According to r²SCAN+rVV10, KScTe2 (I4/mcm) has an energy of formation of -1.32 eV per atom. At the r2SCAN level, BaCo2P2 (I4/mmm) shows an energy of formation of -0.86 eV per atom. At the r2SCAN level, ScRuB2 (Pnma) shows an energy of formation of -0.76 eV per atom. At the HSE06+D3 level, GaSe (gallium(II) selenide) (P-3m1) shows an energy of formation of -0.67 eV per atom. In the lab, GaSe (phase not stated) shows a formation enthalpy of -145 kJ/mol (single crystal, 298.15 K, combustion and synthesis calorimetry). At the r2SCAN level, KYPd2P2 (P6_3/mmc) shows an energy of formation of -0.97 eV per atom. According to r²SCAN+rVV10, Y2PtSe2 (R-3m) has an energy of formation of -1.50 eV per atom. According to r2SCAN, Li3MgB4 (P-6m2) has an energy of formation of -0.17 eV per atom. At the r2SCAN level, Zr6RuSb2 (P-6) shows an energy of formation of -0.55 eV per atom. According to r2SCAN, Mn2PdAu (I4/mmm) has an energy of formation of -0.43 eV per atom. At the r2SCAN level, RuMo2Se4 (P-1) shows an energy of formation of -0.68 eV per atom. According to r2SCAN, CoGa3 (P42/mnm) has an energy of formation of -0.19 eV per atom. As measured, CoGa3 (P42/mnm) has a formation enthalpy of -117.6 kJ/mol (powder, 298 K, direct synthesis calorimetry). At the r2SCAN level, LiH (P63/mmc) shows an energy of formation of -0.41 eV per atom. When LiH (Fm-3m) is measured, the formation enthalpy is -90.5 kJ/mol (powder, tabulated standard enthalpy of formation). At the r2SCAN level, NaCo(CO3)2 (R-3) shows an energy of formation of -1.54 eV per atom. According to r2SCAN, Dy2O2Se (P-3m1) has an energy of formation of -3.46 eV per atom. According to r²SCAN+rVV10, BaB2Se4 (I4/m) has an energy of formation of -0.82 eV per atom. According to r²SCAN+rVV10, Rb2AgAuBr6 (C2/m) has an energy of formation of -1.01 eV per atom.